Benchmark for Nd3NiGaS7 (P63)

Lattice constant c. Calculations give 6.241 Å with DFT-PBE. Experiment gives 6.084 Å (powder XRD).

Lattice constant a. Calculations give 9.864 Å with DFT-PBE. Experiment gives 9.809 Å (powder XRD).